We ran LDA on CO2 [#62] (under 3 GPa) (remark: without LO-TO splitting) and found that its highest Γ-point phonon frequency is 2449 1/cm. In experiments on CO2 (alpha-CO2 (cubic), Pa-3), the highest zone-centre phonon is 2344 cm⁻¹ (film, 65 K, infrared transmission spectroscopy).
We ran BLYP on Y2AuPd3 [#99] (remark: doubtful) and found that its average DOS within approximately ±0.2 eV of the Fermi level is 0.396 states/eV per atom.
When dhcp Pd [#194] is calculated with LDA, the average volume per atom is 14.2 A^3/atom. When Pd (Fm-3m) is measured, the volume is 14.75 Å³/atom (diffraction).
We ran r2SCAN+D3(BJ) on HfZr2S3Se3 [#146] (uniaxially strained by -0.5% along [11-20]) and found that its hole eff. mass (directional harmonic avg.) is 0.339 mₑ, its energy difference ΔE with respect to the unstrained lattice is 0.258 meV per atom and its uniaxial normal stress (compression negative) is -0.627 GPa.